| Crystal | Space group | Case | Method | Remark | Highest spin moment of any atom [μ_B] | expt. |
|---|---|---|---|---|---|---|
| Hf6CuTe2 | - | (10-10)-oriented slab, thickness ≈ 13 Å, indices referred to the ordered cell, Zr substituted for the outermost Hf | DFT-PBEsol | doubtful | 0.381 | - |
| CuFeI4 | No. 5 | substitutional Ru on the Fe site (RuFe), 1/6 substitution | DFT-PBEsol | - | 3.434 | - |
| PbMn2Cl6(11-20) slab | No. 162 | 12.9-Å-thick slab | DFT-PBEsol | doubtful: the result may have an error that comes from the set-up or the analysis | 4.403 | - |
| NiMoF6 | No. 148 | neutral H interstitial (H_i), 32-site supercell | DFT-r2SCAN | doubtful: the result may have an error that comes from the set-up or the analysis | 1.729 | - |
| CuAgMnSiS4 | No. 82 | - | DD-r2SCANH | - | 4.501 | - |
| Mg2MnO3 | No. 12 | - | DFT-r2SCAN | - | 4.357 | - |
| wolframite-type nickel molybdate | - | - | SOGGA11 | not the ground state | 1.528 | NiMoO4 (C2/m): ordered moment 1.45 μB (for Ni, 1.5 K, neutron powder diffraction) |
| ordered CrSeCl0.5I0.5 | No. 25 | - | revTPSS | - | 3.041 | - |